## Sn2PbCaO6 [P4/mmm], at 20 GPa
GGA-PBEsol results
cell parameter a: 3.917 Å
cell length c: 7.835 Å
crystal density: 8.023 g/cc
average distance from each atom to its closest neighbor: 2.113 Å
shortest Ca nearest-neighbour distance: 2.715 Å
largest Ca–ligand distance in the first coordination shell: 2.769 Å

## CdZn2In2O6 [R3m]
GGA-PBE results
cell parameter a: 3.493 Å
cell length c: 43.67 Å
crystal density: 6.142 g/cc
average distance from each atom to its closest neighbor: 2.067 Å

## La3CoNi2 [Pnma]
GGA-PBE results
cell parameter a: 22.26 Å
unit-cell parameter b: 4.085 Å
cell length c: 5.936 Å

## Ba2FeVO6 [Pmm2], -3% biaxial strain in the (100) plane
GGA-PBEsol results
cell parameter a: 3.928 Å
unit-cell parameter b: 7.803 Å
cell length c: 3.839 Å
crystal density: 6.738 g/cc
average distance from each atom to its closest neighbor: 2.044 Å
shortest V nearest-neighbour distance: 1.799 Å

## MoNbCSi [P3m1], P3m1 chemical order, 14% hetero-pairs
r2SCAN meta-GGA results
cell parameter a: 2.999 Å
cell length c: 6.780 Å
crystal density: 7.198 g/cc
average distance from each atom to its closest neighbor: 2.305 Å

## AlIn3P2As2 [Cm], ε_biax = -1% in the (001) plane
GGA-PBEsol results
cell parameter a: 13.61 Å
unit-cell parameter b: 4.122 Å
cell length c: 7.251 Å
crystal density: 4.827 g/cc
average distance from each atom to its closest neighbor: 2.474 Å
shortest In nearest-neighbour distance: 2.525 Å

## WTiO5 [Pmc21], ε_biax = +1% in the (001) plane
GGA-PBE results
cell parameter a: 3.527 Å
unit-cell parameter b: 5.629 Å
cell length c: 11.87 Å
crystal density: 4.392 g/cc
average distance from each atom to its closest neighbor: 1.819 Å
shortest W nearest-neighbour distance: 1.750 Å

## Mn2Ba3O8 [R-3m]
GGA-PBEsol results
cell parameter a: 5.658 Å
cell length c: 21.25 Å
crystal density: 5.495 g/cc
average distance from each atom to its closest neighbor: 1.906 Å
shortest Mn nearest-neighbour distance: 1.676 Å
largest Mn–ligand distance in the first coordination shell: 1.698 Å
measured: a = 5.711, c = 21.444 Å (rhombohedral (hexagonal setting), powder, 300 K, hexagonal setting, diffraction), density 5.25 g/cm³

## FeYLu2 [Pnma]
GGA-PBE results
cell parameter a: 7.008 Å
unit-cell parameter b: 8.953 Å
cell length c: 6.161 Å

## CdPTe3 [C2/m], -4.5% biaxial strain in the (001) plane
PBE+D3(BJ) results
cell parameter a: 6.669 Å
unit-cell parameter b: 11.56 Å
cell length c: 7.556 Å
crystal density: 6.250 g/cc
average distance from each atom to its closest neighbor: 2.515 Å
shortest Cd nearest-neighbour distance: 2.953 Å

## HfZr3O8 [R-3m]
GGA-PBEsol results
cell parameter a: 3.575 Å
cell length c: 35.02 Å
crystal density: 7.456 g/cc
average distance from each atom to its closest neighbor: 2.183 Å

## Mo2WNbSe8 [P3m1], at 6 GPa
PBE+D3(BJ) results
cell parameter a: 3.250 Å
cell length c: 24.18 Å
crystal density: 8.259 g/cc
average distance from each atom to its closest neighbor: 2.522 Å

## hexagonal Lu2O3
GGA-PBEsol results
cell parameter a: 3.563 Å
cell length c: 5.718 Å
crystal density: 10.51 g/cc
average distance from each atom to its closest neighbor: 2.215 Å
shortest Lu nearest-neighbour distance: 2.144 Å
largest Lu–ligand distance in the first coordination shell: 2.501 Å
measured: Lu2O3 (Ia-3): density 9.4 g/cm³ (powder)

## RuCr2PdP4 [P-3m1], ε_biax = +2.4% in the (0001) plane
GGA-PBE results
cell parameter a: 3.426 Å
cell length c: 11.09 Å
crystal density: 6.415 g/cc
average distance from each atom to its closest neighbor: 2.379 Å
shortest P nearest-neighbour distance: 2.326 Å
largest P–ligand distance in the first coordination shell: 2.553 Å

## CuPt5Mn6 [Pmmm]
GGA-PBE results
cell parameter a: 2.913 Å
unit-cell parameter b: 6.949 Å
cell length c: 8.766 Å
crystal density: 12.81 g/cc
average distance from each atom to its closest neighbor: 2.682 Å
shortest Pt nearest-neighbour distance: 2.673 Å

## In4Se3S [P3m1], +2% biaxial strain in the (0001) plane
PBE+D3(BJ) results
cell parameter a: 4.066 Å
cell length c: 16.14 Å
crystal density: 5.233 g/cc
average distance from each atom to its closest neighbor: 2.642 Å
shortest Se nearest-neighbour distance: 2.662 Å
largest Se–ligand distance in the first coordination shell: 2.665 Å